Computed values

Lu$_3$AlO$_6$ (lutetium aluminum oxide) (R-3) by DFT-HSE06 → calculated minimum direct energy gap 6.26 eV, calculated band gap with SOC 6.07 eV, mass per unit volume 8.65 g/cm3, E$_{hull}$ (compound itself excluded from the hull) 34 meV per atom
Mn$_5$Si (manganese silicide) (C2/m), (201) surface plane by DFT-r2SCAN → surface energy 1.77 J m-2
ε-Ni$_3$N, (0001) surface plane, no spin by DFT-r2SCAN → surface energy 2.01 J m-2
V$_{12}$IrGe$_3$ (vanadium iridium germanide) (Pmmm) by r2SCAN, for its lowest face → surface formation energy per unit area 2.48 J m-2, electron work function 3.97 eV
PbAs$_2$O$_6$ (P-31m), Ge$_{As}$ by the study of a defect (r2SCAN+rVV10, against HSE06's band edges) → mid-gap defect formation energy in the most favourable chemical-potential limit -0.08 eV
Hf$_2$Ti$_3$N$_4$ (hafnium titanium nitride) (P-3m1), (10-13) surface plane by DFT-r2SCAN → surface energy 1.67 J m-2
Fe2TiSi (Fm-3m) by r2SCANh → net magnetization 0.00 μB/atom
CeCu4Ga (#65) by DFT-r2SCAN → atomic volume 15.7 Å³/atom
hcp Y (P63/mmc), (20-21) surface by DFT-r2SCAN → surface energy 1.03 J m-2
HfO$_2$ (hafnium oxide) (Pbcn) by DFT-r2SCAN → atomic volume 12.2 Å³/atom; vs measured: HfO2 (P21/c): volume = 11.53 Å³/atom (diffraction)
delafossite ScCuO$_2$ (R-3m), (01-12) surface plane by the study of adsorption in HSE06 (starting from r2SCAN's structures) → HSE06 adsorption energy of OH 0.56 eV
Ba$_2$PCl (R-3m) by DFT-HSE06 → calculated VBM–CBM gap 1.90 eV
ZrSn$_2$F$_8$ (zirconium tin fluoride) (C2/m) by DFT-HSE06 → calculated VBM–CBM gap 4.88 eV
Al$_2$Ti$_5$CN$_2$ (R-3m), (01-15) surface plane by DFT-r2SCAN → surface energy 2.02 J m-2
Sr$_8$RhZr$_7$O$_{24}$ (strontium rhodium zirconium oxide) (P-1), (001) surface plane by DFT-r2SCAN → surface energy 1.23 J m-2
Mo$_3$TiSb$_4$O$_4$F$_{36}$ (P1) by r2SCAN+rVV10 (remark: the magnetic order is undecided) → net magnetization 0.04 μB/atom